When Al1 Ga1 In2 Se6 (P1) (at p = 4 GPa) is calculated with AM05, the calculated energy band gap is 1.0 eV.

We ran DD-PBE0 on thortveitite-type In$_2$Si$_2$O$_7$ (ε = +2% along [001], all other strain components zero) (remark: doubtful: the step to a band edge, which was taken from another method's bands, may not hold here) and found that its calculated energy band gap is 6.0 eV.

When Li1 Mg2 Zr1 (P4/mmm) (cell parameters taken from Mg$_2$ZrCu) is calculated with HSE, the calculated energy band gap is 0.0 eV.

When N2 Si1 (Pa-3) is calculated with DD-RSH-CAM, the calculated energy band gap is 7.6 eV.

We ran HSEsol on As4 Be1 Hg1 Pb2 (I-42m) (cell parameters taken from BeHgSn$_2$As$_4$) and found that its calculated energy band gap is 0.0 eV.

When Al1 Bi3 O1 (Pm-3m) is calculated with GGA-PBEsol, the calculated energy band gap is 0.0 eV.

We ran HSE12s on Al1 Au1 Mo1 (I4mm) (cell parameters taken from NbAuAl) and found that its calculated energy band gap is 0.0 eV.

We ran HSE on Ge2 Ru2 Sr1 Y1 (P4mm) and found that its calculated energy band gap is 0.0 eV.

We ran GGA-PBEsol on Ni1 Pd1 Ti5 V1 (Pmm2) (ε$_{biax}$ = +3% in the (100) plane) and found that its calculated energy band gap is 0.0 eV.

When Mg1 S4 Zn3 (P-43m) is calculated with HISS+SOC, the calculated energy band gap is 4.1 eV. When Zn0.75Mg0.25S (alloy, P63mc) is measured, the band gap is 3.95 eV (film, 300 K, optical transmission).

We ran GGA-PBEsol on Ga7Sb5As2 (R3m) (at 1 GPa) and found that its calculated energy band gap is 0.0 eV.

We ran DD-RSH-CAM on wolframite-type MgWO4 (P2/c) and found that its calculated energy band gap is 5.9 eV. In experiments on it, the band gap is 4.06 eV (wolframite, monoclinic).

When Cd2 S2 Se1 Sn1 (P3m1) (cell parameters taken from Pb$_2$SnS$_2$Se) is calculated with HSEsol (remark: doubtful: a control may not isolate what it is meant to, or may not be quite as described), the calculated energy band gap is 0.8 eV.

When TiNiC (P-62m) is calculated with LDA, the calculated energy band gap is 0.0 eV.

When In5 P1 Sb4 (R3m) is calculated with HSE, the calculated energy band gap is 0.0 eV.

We ran GGA-PBEsol on Ti2HgBr4 (C2/m) and found that its calculated energy band gap is 0.2 eV.

When Sn3SSe2 (C2/m) is calculated with MS1, the calculated energy band gap is 0.0 eV.

When Ni2 Pd1 S4 (Cmmm) (at p = 3 GPa) is calculated with r²SCAN, the calculated energy band gap is 0.0 eV.

When La1 Na1 Se4 Sr2 (P2/m) (ε$_{biax}$ = -1.5% in the (001) plane) is calculated with HSE, the calculated energy band gap is 2.2 eV.

We ran HISS+SOC on P1 Rh1 Sr1 (P6$_3$/mmc) and found that its calculated energy band gap is 0.0 eV.

We ran HISS on Au1 Ga2 La3 (P4/mmm) and found that its calculated energy band gap is 0.0 eV.

We ran vdW-DF on PSeCl (R3m) and found that its calculated energy band gap is 1.0 eV.

We ran DD-r²SCANH on Cl4 Cu1 Ga1 (I-4) (ε$_{biax}$ = +2% in the (001) plane) and found that its calculated energy band gap is 5.7 eV.

We ran HSE on Hg1 Li2 Se1 Sn1 Te3 (Cm) (+1.6% [010] uniaxial strain) and found that its calculated energy band gap is 1.2 eV.

When beta-MoGe2 (I4/mmm) (-1.6% uniaxial strain along [001]) is calculated with PBEsol+DMFT, the calculated energy band gap is 0.0 eV. When unstrained MoGe2 (phase not stated) is measured, the band gap is 0 eV (metallic, no gap).

When In1 O4 Ta1 (C2/m) (ε = +1.5% along [010], all other strain components zero) is calculated with r²SCAN, the calculated energy band gap is 4.0 eV.

We ran r²SCANh on AgHg2BTe4 (I-4) and found that its calculated energy band gap is 0.5 eV.

When Bi1 Lu2 O8 Ta1 (C2) is calculated with HISS, the calculated energy band gap is 3.7 eV.

We ran HSE on Mg2 Se5 Te1 Zn4 (P3) and found that its calculated energy band gap is 2.6 eV.

When Hf1 Se1 Te1 (C2/m) (ε$_{biax}$ = -0.75% in the (100) plane) is calculated with HSE06+D3(BJ) (remark: doubtful), the calculated energy band gap is 0.3 eV.

When Ca2 H4 Pt1 (I4/mmm) is calculated with LAK, the calculated energy band gap is 0.6 eV.

When Ge4 Pb1 Si3 (R3m) (biaxially strained by -2.25% in the (0001) plane, cell otherwise fixed) is calculated with HSE, the calculated energy band gap is 0.0 eV.